Calculated properties

With HSE06, we obtain for LiCu$_{3}$S$_{3}$ (R-3) a calculated band gap of 0.00 eV. With r²SCAN, we obtain for Pt$_{15}$CdSi$_{8}$ (I-4m2) a calculated band gap of 0.00 eV. Calculations on BaGeTeO6 (P-6c2) with HSE06 yield a calculated band gap of 4.99 eV. With r²SCAN, we obtain for Ba$_{2}$InO$_{3}$Cl (P4/nmm) a calculated band gap of 2.64 eV. Calculations on Ti$_{7}$SnV$_{16}$O$_{32}$ (I-42m) with r2SCAN+U yield a calculated band gap of 0.68 eV. With HSE06, we obtain for Sr₈RhPa₃F₄₄ (P1) a calculated band gap of 1.15 eV. With HSE06, we obtain for GaAlN$_{2}$ (Pna2$_{1}$) a calculated band gap of 4.44 eV. With r²SCAN, we obtain for Ba$_{24}$AuMo$_{7}$O$_{48}$ (P-1) a calculated band gap of 0.00 eV. With r²SCAN, we obtain for Fe$_{3}$Co$_{5}$ (Cmmm) a calculated band gap of 0.00 eV. With r2SCAN+rVV10, we obtain for monoclinic gadolinium niobate a calculated band gap of 4.11 eV. As measured, it has a band gap of 4.93 eV (monoclinic fergusonite, powder, UV-vis diffuse reflectance). With HSE06, we obtain for Li2CdSiS4 (Pmn21) a calculated band gap of 3.88 eV. Measurements on Li2CdSiS4 (Pmn21) find a band gap of 3.76 eV (orthorhombic). With HSE06, we obtain for La5C2Cl9 (P-1) a calculated band gap of 2.41 eV.